First-principles data

Within r2SCAN, C3Ta2V (P4/nmm) (on the lattice of Ta2NbC3) is found to have a density of states N(E) averaged over approximately EF ± 0.4 eV of 0.443 states/eV per atom. GePb (P3m1) was studied in LDA, where its calculated energy band gap equals 0.00 eV. LaLuSSe (Cm) was studied in HSE06, where its calculated energy band gap equals 0.00 eV. Within LDA, Al4As2InN3 (I-4m2) is found to have a density of states N(E) averaged over approximately EF ± 0.2 eV of 0.115 states/eV per atom, a GH of 42.98 GPa, an aggregate Young's modulus Y (VRH) of 115.5 GPa, a c11 of 190.5 GPa, a c12 of 90.58 GPa and a c13 of 103.4 GPa. Within PBEsol, Ag3Cs3Sb2 (R-3m) (remark: without LO-TO splitting) is found to have a highest optical phonon frequency at Γ of 200 cm-1. Ge2Si2Sn (Cm) was studied in PET-MAD-S 1.6 (machine-learned potential), where its lowest optical phonon frequency at Γ (imaginary shown as negative) equals 56.57 cm-1. Within LDA, LiTeF6 (Fm-3m) is found to have a formation energy from the elements of -2.30 eV atom⁻¹. Within SCAN+rVV10, cesium hexafluoroaurate(V) (R-3m) (+0.5% biaxial strain in the (0001) plane) is found to have an E_strain of -0.151 meV per atom and an average in-plane stress (σxx + σyy)/2 (tensile > 0) of 0.281 GPa. Within PET-MAD-S 1.6 (machine-learned potential), LaTi2AlC (P4/mmm) is found to have a highest Gamma-point phonon wavenumber of the calculated cell of 511.5 cm-1. Within HSE12s, AgLa5 (P4/mmm) (+3% biaxial strain in the (110) plane, other dimensions held) is found to have a calculated energy band gap of 0.00 eV. Within HSE06, F4InLu (C2/c) is found to have a calculated direct gap Eg,dir of 3.487 eV. Within PBEsol, WAg2Ni (Pmmm) is found to have a formation energy from the elements of 0.56 eV atom⁻¹. Within AM05, Bi3In5P2 (I-4m2) (remark: doubtful: it includes the strain energy of another functional's geometry) is found to have a formation energy from the elements of 0.01 eV atom⁻¹. Within DD-r2SCANH, S3Te4Zn7 (Imm2) (+4.5% shear strain between [001] and [100]) is found to have a calculated energy band gap of 1.72 eV. Na2AgAsSe4 (I-4) was studied in MACE-MPA-0 (machine-learned potential), where its lowest optical phonon frequency at Γ (imaginary shown as negative) equals 19.49 cm-1. AgHS (Aem2) was studied in r2SCAN+D3(BJ) (remark: doubtful: it relaxed to a cell whose proportions differ from the given one's by over 8%), where its volume per atom equals 18.1 Å3/atom. Within r2SCAN, Ba2NiZn (R3m) is found to have a volume per atom of 35.8 Å3/atom. Al4La3S12Y (Pm) was studied in PBEsol, where its calculated direct gap Eg,dir equals 2.414 eV. NiV4 (Fmmm) was studied in PBEsol, where its volume per atom equals 12.4 Å3/atom. Al2S2Te (Cc) was studied in PBEsol, where its K0 equals 37 GPa. In the lab, CoSn2 (I4/mcm) shows a volume of 18.42 Å³/atom (diffraction). cobalt distannide (Fm-3m) was studied in PET-OMAD-S (machine-learned potential), where its volume per atom equals 18.9 Å3/atom. cadmium silicon diarsenide (P-4m2) was studied in PBEsol, where its density of states N(E) averaged over approximately EF ± 0.2 eV equals 0.121 states/eV per atom, its GH equals 25.19 GPa, its aggregate Young's modulus Y (VRH) equals 66.94 GPa, its c11 equals 98.03 GPa, its c12 equals 40.67 GPa and its c13 equals 51.93 GPa. Within SevenNet-0 (machine-learned potential), Ba2I2MgS2 (I4/mmm) (remark: without LO-TO splitting) is found to have a highest optical phonon frequency at Γ of 269 cm-1. Cu3In4Ti (P4/mmm) was studied in rVV10, where its density of states N(E) averaged over approximately EF ± 0.2 eV equals 0.532 states/eV per atom. LaCd3Al2 (P6/mmm) was studied in rev-vdW-DF2, where its lowest optical phonon frequency at Γ (imaginary shown as negative) equals 18.25 cm-1. Within r2SCAN, Ge2Si3Sn3 (Cm) is found to have a density of states N(E) averaged over approximately EF ± 0.4 eV of 0.047 states/eV per atom and a ΔH_mix relative to Si3Ge (C2/m) and Sn3Ge (C2/m) of 91.27 meV per atom. Cl6CsLaNa2 (R3) was studied in r2SCAN+D3(BJ)-ATM, where its low-frequency dielectric constant equals 6.0. Ga2LuSrZn2 (P-3m1) was studied in PBEsol, where its lowest optical phonon frequency at Γ (imaginary shown as negative) equals 84.19 cm-1, its phonon-induced electrical resistivity parallel to the basal plane at 300 K equals 18.45 μΩ·cm, its ρc (phonon-limited, 300 K) equals 41.01 μΩ·cm, its EPC constant λ equals 0.354 and its 300 K electron mean free path equals 8.276 nm. Within r2SCAN, H6LaOs (R-3m) is found to have a formation energy from the elements of -0.31 eV atom⁻¹. Within MACE-MPA-0 (machine-learned potential), yttrium pentaphosphide (P2_1/m) (-1.6% uniaxial strain along [010]) is found to have an E_strain of 1.727 meV per atom and a stress along the uniaxial loading direction (positive for tension) of -1.649 GPa. Within r2SCAN, caesium lead bromide (R-3c) (+3% biaxial strain in the (0001) plane, other dimensions held) (remark: without LO-TO splitting) is found to have a highest optical phonon frequency at Γ of 145 cm-1. In the lab, Li2O (Fm-3m) shows a static permittivity of 8.1 (single crystal, 298 K). Li2O (Pnma) was studied in PBEsol, where its low-frequency dielectric constant equals 14.0.